Simulation summary

Crystal & Symmetry & Case & experimental value & Functional & Remark & Result \\
\hline
AlAs₄Ga₂Y & Pm & - & - & LDA & - & mass per unit volume 4.676 g cm⁻³; mean nearest-neighbor separation 2.462 Å; a-axis lattice constant 6.674 Å; cell parameter along the b axis 4.049 Å; c 7.294 Å; cell angle beta (conventional cell) 90.51 ° \\
NaNbS₂ & P6₃/mmc & - & volume = 17.81 Å³/atom (diffraction) & revPBE & - & mean atomic volume 18.4 Å³ per atom \\
Mg2TiSiO6 & R3 & -1.2% uniaxial strain along [11-20] & - & GGA-PBEsol & - & energy relative to the unstrained structure 1.405 meV atom⁻¹; uniaxial stress σ (positive in tension) -3.804 GPa \\
CSi₃ & R3m & under biaxial strain of +2.4% in the (0001) plane & - & MEAM (force field) & - & energy relative to the unstrained structure 12.80 meV atom⁻¹; average of the two in-plane principal stresses (tension taken as positive) 5.416 GPa \\
AlInN₃Sc & C2/m & - & - & LDA & - & a-axis lattice constant 13.39 Å; cell parameter along the b axis 3.142 Å; c 6.207 Å; mass per unit volume 5.967 g cm⁻³; mean nearest-neighbor separation 2.084 Å; cell angle beta (conventional cell) 102.9 ° \\
Tl2As2SnS6 & P-3 & - & optical gap = 1.68 eV (at an unstated temperature, by diffuse reflectance) & r²SCAN & - & calculated bandgap energy 1.25 eV \\
CN₄Nb₃Zr₂ & Immm & under biaxial strain of -2% in the (001) plane & - & GGA-PBE & - & calculated bandgap energy 0.00 eV \\
ordered Cd₀.₂Zn₀.₈S₀.₈Te₀.₂ & R3m & under biaxial strain of -2% in the (0001) plane & - & GGA-PBE & - & a-axis lattice constant 3.939 Å; c 50.20 Å; mass per unit volume 4.652 g cm⁻³; mean nearest-neighbor separation 2.394 Å; distance from zinc to the closest atom in its first coordination shell 2.332 Å; d_max from Zn to its first coordination shell 2.654 Å \\
InAl2As3 & P3m1 & - & - & GGA-PBEsol & - & mean atomic volume 24.6 Å³ per atom \\
ordered WSe₁.₅Te₀.₅ & P3m1 & at 4 GPa & - & LDA & - & hole eff. mass (directional harmonic avg.) 0.892 m₀ \\
Pt2NCl & P42 & - & - & SevenNet-l3i5 (machine-learned potential) & without LO-TO splitting & highest optical phonon frequency at Γ 948 cm⁻¹ \\
CoCuNi & P3m1 & - & - & EAM (force field) & - & bulk elastic modulus 154 GPa \\